* Pb2InNbO6 (Amm2, no. 38), -2% (100) biaxial strain: SevenNet-0 (machine-learned potential) V/N 14.9 Å3/atom
* ordered Hf0.5Zr0.5O2 (P-4m2, no. 115), P = 16 GPa: HSE06@PBE calculated minimum direct energy gap 6.340 eV
* La2CdGe (Amm2, no. 38), constrained to the La2CdPb lattice: DFT (PBEsol) electronic DOS in a window of about ±0.2 eV centered on the Fermi energy 1.302 states/eV per atom, mean Fermi velocity ⟨v_F⟩ 1.834 10⁵ m/s
* ZrSn2N4 (R3m, no. 160): DFT (PBEsol) bulk modulus 186 GPa
* LaRu2Ge2 (I4/mmm), +2% biaxial strain in the (110) plane: DFT (PBEsol) relative change in the (110) interplanar spacing -1.165 %
* Al3AsSb2 (P3m1), +3% biaxial strain in the (11-20) plane: DFT (PBE) a 4.374 Å, unit-cell edge length c 10.82 Å, crystal density 3.785 g/cm3, average nearest-neighbor distance ⟨d_NN⟩ 2.618 Å, shortest Sb–neighbor distance in the first coordination shell 2.680 Å, longest Sb–X distance (X = first-shell neighbor) 2.756 Å
* TiSiC2 (P3m1, no. 156): DFT (PBEsol) (remark: doubtful) reciprocal of the direction-averaged inverse hole effective mass 1.910 mₑ
* Ga4PbSi (R3m, no. 160), under uniaxial strain of -1% in the [0001] direction: DFT (PBEsol) mean ε_trans 0.388 %
* Mg2Pb (Fm-3m, no. 225), under uniaxial strain of +3% in the [001] direction: PET-OMat-S (machine-learned potential) (remark: without LO-TO splitting) maximum zone-center phonon frequency (no LO-TO splitting) 194 1/cm
* rock-salt InTe: DFT (r2SCAN) a 6.232 Å, crystal density 6.653 g/cm3, average nearest-neighbor distance ⟨d_NN⟩ 3.116 Å, shortest Te–neighbor distance in the first coordination shell 3.116 Å, longest Te–X distance (X = first-shell neighbor) 3.116 Å; vs expt.: a = 6.177 Å (298 K); InTe (I4/mcm): density = 6.29 g/cm³ (298 K)
* HfTa5Ti4Si6 (Amm2, no. 38): DFT (r2SCAN) electronic DOS in a window of about ±0.4 eV centered on the Fermi energy 0.612 states/eV per atom
* ordered K0.5Li0.5TaO3 (R3, no. 146): mBJ (remark: doubtful) reciprocal of the direction-averaged inverse hole effective mass 2.247 mₑ
* delta-WN (P-6m2): vdW-DF-cx electronic DOS in a window of about ±0.2 eV centered on the Fermi energy 0.501 states/eV per atom, mean Fermi velocity ⟨v_F⟩ 7.220 10⁵ m/s, E − E(NiAs-type) 104.3 meV/atom
* cubic LaAlO3 (Pm-3m), +4.5% biaxial strain in the (111) plane, other dimensions held: hybrid DFT (HSE06) calculated minimum direct energy gap 4.680 eV; vs expt.: unstrained LaAlO3 (perovskite, R-3c): band gap = 5.6 eV
* α-cristobalite GeO2 (P41212, no. 92): DFT-LDA (remark: without LO-TO splitting) maximum zone-center phonon frequency (no LO-TO splitting) 920 1/cm; vs expt.: GeO2 (rutile-type, P42/mnm): highest zone-centre phonon = 873 cm⁻¹ (300 K, micro-Raman spectroscopy)
* SnGa4Se7 (Pc, no. 7), under uniaxial strain of -0.5% in the [001] direction: HSE06@PBE calculated minimum direct energy gap 2.574 eV; vs expt.: unstrained SnGa4Se7 (Pc): band gap = 2.55 eV
* Sc2Ge2Te5 (P-3m1, no. 164), under uniaxial strain of -1.5% in the [1-100] direction: rev-vdW-DF2 a 4.125 Å, unit-cell edge length c 17.13 Å, crystal density 5.692 g/cm3, average nearest-neighbor distance ⟨d_NN⟩ 2.903 Å, shortest Te–neighbor distance in the first coordination shell 2.833 Å, longest Te–X distance (X = first-shell neighbor) 3.064 Å
* PbI2, two-dimensional structure: DFT-LDA ionisation energy 6.37 eV
* FePdNiPt (P4/mmm, no. 123): DFT (PBEsol) spin polarization near E_F -58.94 %, largest atomic spin magnetic moment 3.087 μB
* MoVSe4 (P-6m2, no. 187): DFT (PBE) largest atomic spin magnetic moment 1.209 μB
* Ge7Sn (P3m1), +3% biaxial strain in the (0001) plane, other dimensions held: GFN1-xTB (tight binding) (remark: without LO-TO splitting) maximum zone-center phonon frequency (no LO-TO splitting) 236 1/cm; vs expt.: Ge0.875Sn0.125 (alloy, diamond cubic, biaxially strained, Fd-3m): highest zone-centre phonon = 291.1 cm⁻¹ (film, 300 K, Raman spectroscopy)
* Y4AgHg2Cd (R-3m, no. 166): DFT (r2SCAN) enthalpy of formation -0.50 eV per atom
* RbV2O5 (Pmmn): DFT (PBEsol) shear modulus (VRH average) 26.30 GPa, Young's modulus (Voigt–Reuss–Hill average) 65.65 GPa, largest atomic spin magnetic moment 0.359 μB, Poisson's ratio (Hill) 0.248, v_L (polycrystal) 4.663 km s⁻¹, aggregate shear-wave velocity V_S 2.699 km s⁻¹
* Cs2Zn3ZrF12 (R-3m, no. 166), +3.6% biaxial strain in (0001), no Poisson relaxation: DFT (r2SCAN) average nearest-neighbor distance ⟨d_NN⟩ 2.153 Å